Calculated properties

formula	symmetry	system	observed	theory	result
orthorhombic calcium titanium trioxide	Pnma	vanadium atom occupying a Ti lattice site, 1 of 8 replaced	-	DFT-r2SCAN	unit-cell edge length a 5.450 angstrom; lattice parameter b 7.597 angstrom; length of lattice vector c 5.363 angstrom; ⟨d⟩ from the doped site to its 6 NNs 1.934 angstrom; relative change in mean atomic volume -0.341 %
Ag3ZnAl6	P-3m1	-	-	DFT-r2SCAN	unit-cell edge length a 2.928 angstrom; length of lattice vector c 21.84 angstrom
tetragonal tungsten tetrachloride oxide (WOCl4)	I4	vanadium atom occupying a W lattice site, 1 of 5 replaced	-	r2SCAN+rVV10	unit-cell edge length a 8.393 angstrom; length of lattice vector c 3.887 angstrom; avg. dopant–NN distance 1.632 angstrom; relative change in mean atomic volume -0.462 %
Pt2Cu5Ge	Pbam	-	-	DFT-r2SCAN	unit-cell edge length a 5.273 angstrom; lattice parameter b 10.51 angstrom; length of lattice vector c 3.721 angstrom
monoclinic Ba2In2Bi2P	C2/m	Sb atom occupying a Bi lattice site, 1 of 8 replaced	-	DFT-r2SCAN	unit-cell edge length a 13.16 angstrom; lattice parameter b 4.362 angstrom; length of lattice vector c 8.680 angstrom; ⟨d⟩ from the doped site to its 5 NNs 3.271 angstrom; relative change in mean atomic volume -0.618 %
orthorhombic Nb4Mo3Rh	Pmmm	-	-	DFT-r2SCAN	unit-cell edge length a 3.219 angstrom; lattice parameter b 4.548 angstrom; length of lattice vector c 9.011 angstrom
orthorhombic BaPdAgSb2	Cmme	Sn atom occupying a Sb lattice site (4-fold site), 1 of 12 replaced	-	DFT-r2SCAN	unit-cell edge length a 6.769 angstrom; lattice parameter b 6.790 angstrom; length of lattice vector c 11.19 angstrom; ⟨d⟩ from the doped site to its 4 NNs 2.726 angstrom; relative change in mean atomic volume -0.081 %
thortveitite-type Sc2Ge2O7	C2/m	As substituting for Ge, 1 in 8	-	DFT-HSE06	unit-cell edge length a 6.511 angstrom; lattice parameter b 8.720 angstrom; length of lattice vector c 4.967 angstrom; ⟨d⟩ from the doped site to its 4 NNs 1.806 angstrom; relative change in mean atomic volume 0.583 %
Ti2Rh	I4/mmm	Sr substituting for Rh, 1 in 9	-	DFT-r2SCAN	unit-cell edge length a 3.107 angstrom; length of lattice vector c 9.829 angstrom; ⟨d⟩ from the doped site to its 8 NNs 2.813 angstrom; relative change in mean atomic volume 3.986 %
monoclinic Ga6Al2N5P3	Cm	Sn atom occupying a P lattice site (site 3 of 3), 1 of 6 replaced	-	DFT-r2SCAN	unit-cell edge length a 13.02 angstrom; lattice parameter b 3.364 angstrom; length of lattice vector c 12.02 angstrom; ⟨d⟩ from the doped site to its 4 NNs 2.441 angstrom; relative change in mean atomic volume 2.613 %
Co2PdNi2	-	(10-11) film, ~9 Å thick, indexed on the ordered crystal's axes	-	DFT-PBEsol	unit-cell edge length a 2.539 angstrom; lattice parameter b 20.45 angstrom; mean nearest-neighbor separation 2.411 angstrom; thickness between the outermost atoms 7.788 angstrom
trigonal RhSn	P-3m1	-	-	DFT-r2SCAN	unit-cell edge length a 3.917 angstrom; length of lattice vector c 5.734 angstrom
monoclinic YTa3N6	P2_1/m	P atom occupying a N lattice site (site 1 of 6), x_P = 8.33%	-	DFT-r2SCAN	unit-cell edge length a 8.934 angstrom; lattice parameter b 3.186 angstrom; length of lattice vector c 8.879 angstrom; ⟨d⟩ from the doped site to its 5 NNs 2.667 angstrom; relative change in mean atomic volume 5.425 %
tetragonal Nb2FeB2	P4/mbm	Ni atom occupying a Fe lattice site, 1 of 6 replaced	-	DFT-PBEsol	unit-cell edge length a 5.828 angstrom; length of lattice vector c 3.265 angstrom; ⟨d⟩ from the doped site to its 4 NNs 2.377 angstrom; relative change in mean atomic volume 0.013 %
TiRu2Si	-	(110) film, thickness ≈ 15 Å	-	DFT-PBEsol	unit-cell edge length a 4.198 angstrom; lattice parameter b 5.937 angstrom; mean nearest-neighbor separation 2.535 angstrom; thickness between the outermost atoms 12.72 angstrom
monoclinic WAlO4	C2/m	-	a = 9.069, b = 5.705, c = 4.541 Å (X-ray diffraction, on the paper's own axes)	DFT-r2SCAN	unit-cell edge length a 9.113 angstrom; lattice parameter b 5.720 angstrom; length of lattice vector c 4.560 angstrom
tetragonal Mg2Au2Ag	P4/mbm	-	-	DFT-r2SCAN	unit-cell edge length a 7.532 angstrom; length of lattice vector c 3.241 angstrom
fct CoPt	-	In atom occupying a Pt lattice site, x_In = 12.5%	-	DFT-r2SCAN	unit-cell edge length a 2.693 angstrom; length of lattice vector c 3.754 angstrom; ⟨d⟩ from the doped site to its 12 NNs 2.737 angstrom; relative change in mean atomic volume 1.934 %
tetragonal PdAu12Ag3	P4/mmm	-	-	DFT-r2SCAN	unit-cell edge length a 4.116 angstrom; length of lattice vector c 16.33 angstrom
cubic TmPtSb	F-43m	-	-	DFT-PBEsol	unit-cell edge length a 6.522 angstrom; density ρ 11.63 g/cm^3; mean nearest-neighbor separation 2.824 angstrom; shortest interatomic distance d_min 2.824 angstrom
monoclinic CuAsO4	C2/c	N atom occupying an O lattice site (site 2 of 2), x_N = 3.12%	-	DFT-HSE06	unit-cell edge length a 7.655 angstrom; lattice parameter b 6.025 angstrom; length of lattice vector c 7.289 angstrom; ⟨d⟩ from the doped site to its 2 NNs 1.835 angstrom; relative change in mean atomic volume 0.063 %
orthorhombic ordered Ga0.8Al0.2N	Imm2	-	-	DFT-HSE06	unit-cell edge length a 3.162 angstrom; lattice parameter b 15.81 angstrom; length of lattice vector c 4.469 angstrom
rhombohedral iridium (Ir)	R-3m	-	Ir (cubic, Fm-3m): density 22.5 g/cm³	DFT-r2SCAN	unit-cell edge length a 2.720 angstrom; length of lattice vector c 20.00 angstrom; density ρ 22.41 g/cm^3; mean nearest-neighbor separation 2.707 angstrom; shortest interatomic distance d_min 2.707 angstrom
Fe4Pd4Ni	I4/mmm	-	-	DFT-r2SCAN	unit-cell edge length a 8.190 angstrom; length of lattice vector c 3.585 angstrom; density ρ 9.774 g/cm^3; mean nearest-neighbor separation 2.613 angstrom; shortest interatomic distance d_min 2.610 angstrom
tetragonal MgBeSi2P4	I-4	Pb atom occupying a Si lattice site (site 2 of 2), 1 of 10 replaced	-	DFT-r2SCAN	unit-cell edge length a 5.404 angstrom; length of lattice vector c 10.48 angstrom; ⟨d⟩ from the doped site to its 4 NNs 2.586 angstrom; relative change in mean atomic volume 2.152 %
MnFe2Ga3	Cmmm	Co substituting for Fe, 1 in 12	-	DFT-r2SCAN	unit-cell edge length a 3.731 angstrom; lattice parameter b 11.35 angstrom; length of lattice vector c 3.741 angstrom; ⟨d⟩ from the doped site to its 12 NNs 2.645 angstrom; relative change in mean atomic volume -0.260 %
rhombohedral LiSnS2	R-3m	-	-	DFT-r2SCAN	unit-cell edge length a 3.786 angstrom; length of lattice vector c 18.80 angstrom
monoclinic Ti6C3N2	C2/m	B atom occupying a C lattice site (site 1 of 2), 1 of 9 replaced	-	DFT-r2SCAN	unit-cell edge length a 5.285 angstrom; lattice parameter b 9.139 angstrom; length of lattice vector c 5.250 angstrom; ⟨d⟩ from the doped site to its 6 NNs 2.163 angstrom; relative change in mean atomic volume 0.734 %
monoclinic YGaCl4	C2/m	-	-	rVV10	unit-cell edge length a 13.38 angstrom; lattice parameter b 4.069 angstrom; length of lattice vector c 7.718 angstrom; density ρ 2.890 g/cm^3; mean nearest-neighbor separation 2.691 angstrom; average bond length from Cl to its 3 closest atoms 2.853 angstrom
orthorhombic iron monoboride (FeB)	Cmcm	Mg atom occupying a Fe lattice site, 1 of 12 replaced	-	DFT-PBEsol	unit-cell edge length a 2.855 angstrom; lattice parameter b 7.427 angstrom; length of lattice vector c 2.966 angstrom; ⟨d⟩ from the doped site to its 7 NNs 2.243 angstrom; relative change in mean atomic volume 1.752 %
Ba4SrInAl5	P-6m2	-	-	DFT-r2SCAN	unit-cell edge length a 6.081 angstrom; length of lattice vector c 11.07 angstrom
tetragonal CaAu4Al8Si	P4mm	Ag atom occupying an Au lattice site (site 4 of 4), 1 of 8 replaced	-	DFT-r2SCAN	unit-cell edge length a 4.217 angstrom; length of lattice vector c 14.61 angstrom; ⟨d⟩ from the doped site to its 5 NNs 2.600 angstrom; relative change in mean atomic volume 0.290 %